formula  symmetry  case  functional  result  measured
Cd₃Co₃Fe₂O₁₂  Ia3̄d  -  r2SCAN+U  density 5.89 g cm⁻³; decomposition energy (negative if stable) 98 meV per atom  -
Cl₃HgTl  P3₁21  -  r2SCAN+rVV10  density 5.96 g cm⁻³; decomposition energy (negative if stable) 41 meV per atom; cohesive energy E_c 2.39 eV per atom  -
BaAl2S4  Ama2  -  HSE  calculated E_gap 4.68 eV  BaAl2S4 (cubic, Pa-3): band gap 4.1 eV
BaMnP₂Rh  P4/nmm  -  r²SCAN  ΔH_f -1.07 eV per atom  -
Ta4MoC5  I4/m  compare: mixture  PBEsol against the same mixture  energy above the competing phase assemblage at the GGA-PBEsol level 59 meV per atom  -
rock-salt cobalt(II) oxide  Fm3̄m  -  r2SCAN+U  average volume per atom 9.7 A^3/atom  volume 9.71 Å³/atom (diffraction)
Br₂O₂TlY  P2₁/m  -  vdW-DF3-opt2  ΔH_f -1.81 eV per atom  -
Fe₂NiO₆V  P2₁  -  r²SCAN  average volume per atom 9.8 A^3/atom  -
eta-carbide CNi₃W₃  -  -  r2SCAN+rVV10  average volume per atom 11.8 A^3/atom  -
LaSiTe₃  P2₁/c  -  r2SCAN+rVV10  density 5.69 g cm⁻³; cohesive energy E_c 4.33 eV per atom  -
AlLaO₅Sr₂  I4/mcm  -  r²SCAN  ΔH_f -3.27 eV per atom  -
F₆NiPdRb₂  I4/mmm  transition: Néel  r2SCAN+U fit to orders, mean field  Néel temperature in the mean-field approximation from a fit to the energies of magnetic configurations 68 K  -
AuF₃Fe₂  I4̄m2  -  r2SCAN+U  largest atomic magnetic moment 3.35 Bohr magnetons; saturation magnetisation μ_0M_s 0.00 T; energy gain of the FM state over the most stable alternative spin configuration -47 meV per magnetic atom  -
lithium manganese(III) oxide  P2₁/c  -  GGA-PBEsol  ΔH_f -1.88 eV per atom  LiMnO2 (Pmmn): formation enthalpy -839.4 kJ/mol (powder, 300 K)
pseudobrookite-type magnesium dititanate  -  -  r²SCAN  density 3.66 g cm⁻³; decomposition energy (negative if stable) -2 meV per atom; cohesive energy E_c 6.44 eV per atom  density 3.58 g/cm³
InK₃P₂  Ibam  -  HSEsol  average volume per atom 30.7 A^3/atom  -
olivine-type Ca₂Se₄Si  -  -  r2SCANh  ΔH_f -1.59 eV per atom  -
FNO₂Si₂  P2₁  -  optB86b-vdW  calculated smallest direct bandgap minus fundamental bandgap of an isolated layer 0.00 eV; IP of the freestanding monolayer 8.33 eV; vacuum potential step across an isolated monolayer 0.00 eV; calculated band gap increase from bulk to freestanding monolayer 0.20 eV; net magnetic moment per unit area of a freestanding monolayer 0 μB per nm²  -
GaLi₃MnO₄  P4̄2c  -  r²SCAN  largest atomic magnetic moment 4.07 Bohr magnetons; saturation magnetisation μ_0M_s 0.00 T; energy gain of the FM state over the most stable alternative spin configuration -5.1 meV per magnetic atom  -
Li₂LuO₄Sc  P2/c  -  DD-r2SCANH with spin-orbit coupling  DD-r²SCANH E_g(min. direct) − E_g(fundamental) 0.05 eV  -
Ge₃Mo₄Se₁₁  P3  -  HSE  calculated E_g (direct) 1.80 eV  -
Br₇NP₂  Amm2  -  r2SCAN+D4  average volume per atom 35.1 A^3/atom  -
Cu₂La₂Tl  P4/mbm  -  r²SCAN  magnetic moment per atom 0.00 μ_B/atom  -
alpha-gallium oxide  -  -  an optimally tuned hybrid (PBE-based)  optimally tuned α_SR 25.3 %; WF spread Ω for the orbital used to tune the hybrid 1.07 Å²  -